{"compound": "hcp Hf", "space_group": "P63/mmc", "system": "+1.5% biaxial strain in the (10-10) plane", "experiment": "unstrained Hf (P63/mmc): volume 22.38 Å³/atom (diffraction)", "method": "PBEsol", "volume [Å³ per atom]": 22}
{"compound": "Re₃Mn₃In₂C₂", "space_group": "P4̄m2", "system": "(001) in-plane biaxial strain of -4.5%", "method": "PBEsol", "remark": "not the ground state", "lattice parameter a [Å]": 3.850, "c [Å]": 8.244, "ρ [g/cm^3]": 13.28, "average nearest-neighbor distance ⟨d_NN⟩ [Å]": 2.112, "min. Re–1NN distance [Å]": 1.929, "maximum distance from Re to its first-shell neighbors [Å]": 2.135}
{"compound": "Mg₂PBr", "space_group": "P3m1", "method": "SevenNet-l3i5 (machine-learned potential)", "remark": "without LO-TO splitting", "ω_max(Γ) [cm-1]": 295}
{"compound": "cubic perovskite cesium tin bromide", "system": "(110) in-plane biaxial strain of +1%", "method": "optB86b-vdW", "hole effective mass (harmonic mean over directions) [m0]": 0.064}
{"compound": "PbMg2Se3", "space_group": "P-3m1", "method": "PBE", "elastic constant C13 [GPa]": 37.01, "elastic constant C33 [GPa]": 100.8, "elastic constant C44 [GPa]": 36.94, "Voigt-Reuss-Hill Poisson ratio ν_VRH": 0.259, "longitudinal wave speed c_L in a polycrystal [km/s]": 4.142, "speed of sound (shear waves, polycrystal) [km/s]": 2.362}
{"compound": "10H-zinc sulfide", "system": "(0001) in-plane biaxial strain of +1.6%", "experiment": "unstrained ZnS (phase not stated): hole mass 0.58 m_e (300 K, zincblende and wurtzite not distinguished)", "method": "LDA", "hole effective mass (harmonic mean over directions) [m0]": 0.365}
{"compound": "Co3S4", "space_group": "Fd-3m", "system": "+1.6% uniaxial strain along [001]", "method": "r2SCAN", "calculated energy band gap [eV]": 0.0}
{"compound": "CoNiSi₄", "space_group": "I4₁/amd", "system": "uniaxial strain ε = +0.8% along [110]", "method": "PBE", "volume [Å³ per atom]": 13}